{"formula": "α-NiS", "xc": "RPBE", "density of states within about 0.4 eV of the Fermi level [states/eV per atom]": 0.820}
{"formula": "B4 MgSe", "measured": "MgSe (zinc blende, F-43m): band gap 4.05 eV (300 K)", "xc": "HSE06@PBE", "calculated band gap [eV]": 3.6}
{"formula": "monoclinic CoNiBr4", "sg": "C2/m", "xc": "rev-vdW-DF2", "lattice constant a [Å]": 12.34, "lattice constant b [Å]": 3.607, "lattice constant c [Å]": 6.374, "density [g/cm³]": 5.193, "mean distance to the nearest neighbour [Å]": 2.537, "β of the conventional cell [°]": 99.63}
{"formula": "SbVTe4", "case": "sheet", "xc": "PBE", "net moment [μB per atom]": 0.2}
{"formula": "tetragonal IrPtCu2Al8", "sg": "P422", "xc": "PBEsol", "volume [Å³ per atom]": 15}
{"formula": "Mg3ZnSe4", "sg": "Pm-3m", "xc": "PBE", "remark": "doubtful: the cell and its end members may not have kept one structure", "energy of mixing from MgSe and ZnSe in the Fm-3m structure [meV/atom]": 7.887}
{"formula": "ScSb3Se2Te4", "case": "neutral Sb vacancy defect (Vac_Sb) (site 3 of 3) in a sheet, periodic cell with 20 atoms", "xc": "PBE", "height between the outermost atoms [Å]": 7.314}
{"formula": "rhombohedral RhPt(11-20) surface", "sg": "R-3m", "case": "thickness t = 5.5 Å", "xc": "PBE", "density of states within about 0.2 eV of the Fermi level [states/eV per atom]": 2.127}
{"formula": "ferroelectric LiTaO3", "sg": "R3c", "measured": "formation enthalpy -1416 kJ/mol (rhombohedral, powder, 298 K, oxide melt solution calorimetry with thermochemical cycle)", "xc": "SevenNet-l3i5 (machine-learned potential)", "energy of formation [eV per atom]": -2.7}
{"formula": "trigonal CaMg2Bi2", "sg": "P-3m1", "xc": "PET-MAD-S 1.6 (machine-learned potential)", "energy of formation [eV per atom]": -0.7}
{"formula": "BN", "sg": "P-6m2", "case": "sheet, 4 layers", "measured": "BN (cubic, F-43m): electron affinity -0.3 eV", "xc": "r2SCAN", "remark": "doubtful", "electron affinity [eV]": 1.2}
{"formula": "trigonal In2GaSeS3", "sg": "P3m1", "case": "two-dimensional crystal, layer count 1", "xc": "PET-MAD-S 1.6 (machine-learned potential)", "remark": "doubtful: it includes the strain energy of another functional's geometry", "energy of formation [eV per atom]": -0.6}
{"formula": "SnPbO2", "sg": "P4/nmm", "case": "sheet, 4 layers", "xc": "LDA", "electron affinity [eV]": 4.1}
{"formula": "4H-SnS2", "sg": "P63mc", "case": "sheet, 2 layers", "measured": "SnS2 (P-3m1): electron affinity 4.2 eV", "xc": "HSE06", "electron affinity [eV]": 5.0}
{"formula": "Ba2FeTaO6", "sg": "P4/mmm", "case": "N substituting for O (next to 1 Fe and 1 Ta), 8.33% N", "xc": "PBEsol", "density of states within about 0.4 eV of the Fermi level [states/eV per atom]": 0.185, "spin polarisation near the Fermi level [%]": -72.90, "net spin moment of the cell [μB]": 6.999, "largest spin moment on one atom [μB]": 3.552}
{"formula": "trigonal CuInP2Se6", "sg": "P-31c", "xc": "PBE+D3(BJ)", "calculated band gap [eV]": 0.2}
{"formula": "Mg2Sn", "sg": "P-62m", "case": "(10-10) surface, 19.4 Å film", "xc": "AM05", "density of states within about 0.2 eV of the Fermi level [states/eV per atom]": 0.423}
{"formula": "tetragonal YRh2Si2(100) surface", "sg": "I4/mmm", "case": "thickness t = 8.0 Å", "xc": "PBEsol", "remark": "doubtful", "density of states within about 0.2 eV of the Fermi level [states/eV per atom]": 0.566}
{"formula": "WZ GaAs", "measured": "GaAs (zincblende, F-43m): band gap 1.42 eV (300 K, spectroscopic ellipsometry)", "xc": "PBE", "calculated band gap [eV]": 0.1}
{"formula": "NaAlSi", "sg": "P4/nmm", "case": "neutral Na vacancy, 24-atom cell", "xc": "r2SCAN", "density of states within about 0.4 eV of the Fermi level [states/eV per atom]": 0.181}
{"formula": "trigonal Au3Mg2(0001) surface", "sg": "P-3m1", "case": "thickness t = 11.2 Å", "xc": "CHGNet 0.3.0 (machine-learned potential)", "surface energy [J/m²]": 0.1}
{"formula": "MoPt2-type VPt2(010) surface", "sg": "Immm", "case": "thickness t = 9.6 Å", "xc": "PBEsol", "remark": "doubtful: it includes the strain energy of another functional's geometry", "surface energy [J/m²]": 3.1}
{"formula": "B1 CaSe", "measured": "band gap 3.85 eV (NaCl structure, 2 K, indirect, X-Gamma)", "xc": "SCAN", "calculated band gap [eV]": 2.5}
{"formula": "TiNiSi2", "sg": "Pmn21", "case": "(100) surface, 3.8 Å film", "xc": "vdW-DF2", "work function [eV]": 4.4}
{"formula": "orthorhombic Hf2ZrTaO8", "sg": "Amm2", "case": "neutral O vacancy defect (Vac_O) (site 2 of 6), periodic cell with 24 atoms", "xc": "PBEsol", "largest shift of a host atom [Å]": 0.328}
{"formula": "orthorhombic GeS", "sg": "Pnma", "case": "sheet, 3 layers", "measured": "GeS (Pnma): band gap 1.6 eV (nanostructure, 60 layers, absorption edge)", "xc": "PBE0@PBE", "calculated band gap [eV]": 2.6}
{"formula": "rhombohedral CdZn2O3", "sg": "R3", "xc": "mBJ", "hole mass (harmonic mean over directions) [m_e]": 0.960}
{"formula": "rhombohedral Mg3ZnO4(11-20) surface", "sg": "R-3m", "case": "thickness t = 7.5 Å", "xc": "PBEsol", "surface energy [J/m²]": 2.1}
{"formula": "orthorhombic FeB4", "sg": "Pnnm", "xc": "PBE", "density of states within about 0.2 eV of the Fermi level [states/eV per atom]": 0.312}
{"formula": "Mg4AsCl5", "sg": "P-62m", "xc": "PBEsol", "calculated band gap [eV]": 2.5}
{"formula": "orthorhombic Ni4GeSi(100) surface", "sg": "Pmn2_1", "case": "thickness t = 7.5 Å", "xc": "PBEsol", "work function [eV]": 5.0}
{"formula": "cristobalite-like GeSe2", "sg": "I-42d", "case": "Al substituting for Ge, 25% Al", "measured": "undoped GeSe2 (amorphous): optical gap 2.1 eV (298 K)", "xc": "PBE", "calculated widest gap near the Fermi level [eV]": 1.090, "calculated gap between filled and empty levels [eV]": 0.000}